First-principles data

Within r2SCAN, SrRu$_{2}$O$_{6}$ (strontium ruthenium oxide) [P6$_{3}$/mcm, No. 193] (remark: without LO-TO splitting) is found to have an ω$_{max}$(Γ) of 663 cm^-1. In the lab, SrRu2O6 (layered hexagonal, Ru honeycomb, P-31m) shows a highest zone-centre phonon of 632.5 cm⁻¹ (powder, 300 K, polarized Raman).
The (101) surface of ScTi2Ga4 [I4/mmm] (16.6 Å film) was studied in BEEF-vdW (remark: doubtful: it includes the strain energy of another functional's geometry), where its surface energy σ equals 1.41 J/m².
Within vdW-DF-cx, a neutral Ti-on-W antisite in HfTiWGe6 [P2] (36-atom cell, from the pure elements) (remark: doubtful: it includes the strain energy of another functional's geometry) is found to have a formation enthalpy of -1.58 eV.
Ge substituting for Si (site 2 of 3) in VNi2Si3 [R3m] (1 in 12) was studied in PBEsol, where its DOS near E$_{F}$ (about ±0.4 eV) equals 0.517 states/eV per atom.
The (001) face of WP$_{4}$ (tungsten phosphide) [C2/c, No. 15] (10.9-Å-thick slab) was studied in r2SCAN, where its mean nearest-neighbour distance equals 2.232 Å, its slab thickness between the outermost nuclei equals 9.255 Å and its smallest interatomic separation equals 2.190 Å.
Within PBEsol, Y2PtTe [R-3m] is found to have a lowest zone-center optical phonon frequency (negative if imaginary) of 92.89 cm^-1.
The W$_{\mathrm{Bi}}$ defect (next to 3 S) in sulphotsumoite (Bi$_{3}$Te$_{2}$S) (dopant: W, 16.7%) was studied in r2SCAN+rVV10+SOC (remark: doubtful: the moment doesn't fit the electron count, so bands are partly filled on this k-mesh), where its calculated electronic gap between occupied and empty levels equals 0.000 eV.
Within HISS, the (11$\bar{2}$0) face of Ba-Pt-Al compound Ba$_{2}$Pt$_{2}$Al [R$\bar{3}$m, No. 166] (8.7-Å-thick slab) is found to have an E$_{vac}$ − E$_{F}$ of 2.42 eV.
the Co-Ag-Cu compound Co$_{3}$Ag$_{2}$Cu$_{2}$ [I4mm, No. 107] was studied in PBEsol, where its DOS near E$_{F}$ (about ±0.2 eV) equals 0.892 states/eV per atom, its spin polarisation of the electronic states near the Fermi level equals -65.62 %, its shear modulus (VRH average) equals 62.27 GPa, its Hill-averaged Young's modulus equals 166.0 GPa, its elastic stiffness constant C$_{11}$ equals 268.9 GPa and its elastic stiffness constant C$_{12}$ equals 93.15 GPa.
The (11$\bar{2}$0) face of Cs$_{3}$K$_{2}$AuAs$_{2}$ (cesium potassium gold arsenide) [R$\bar{3}$m, No. 166] (8.9-Å-thick slab) was studied in HISS, where its calculated VBM–CBM gap equals 0.57 eV.
Within PBEsol, ordered CoNiGe$_{0.5}$Si$_{1.5}$(110) [Fmm2, No. 42] (6.6-Å-thick slab) is found to have a net magnetization of 0.04 μB per atom.
Within r2SCAN, a neutral Rh vacancy (12-fold site) in YRh3P [I4mm] (25-atom cell) is found to have a largest host-atom relaxation distance of 0.067 Å.
Within PBEsol, the Hf-Au-In compound HfAuIn [I4/mmm, No. 139] (remark: without LO-TO splitting) is found to have an ω$_{max}$(Γ) of 188 cm^-1.
the Rh-In compound RhIn$_{2}$ [Fm$\bar{3}$m, No. 225] was studied in PET-MAD-S 1.6 (machine-learned potential) (remark: without LO-TO splitting), where its ω$_{max}$(Γ) equals 160 cm^-1.
Within r2SCAN, the (101) face of Ca-Ga compound Ca$_{5}$Ga [P4/mmm, No. 123] (10.9-Å-thick slab) (remark: doubtful: it includes the strain energy of another functional's geometry) is found to have a surface energy σ of 0.67 J/m².
ordered Ba$_{1.5}$Ca$_{0.5}$ZnNSb [Pm, No. 6] was studied in HSE06, where its calculated VBM–CBM gap equals 0.99 eV.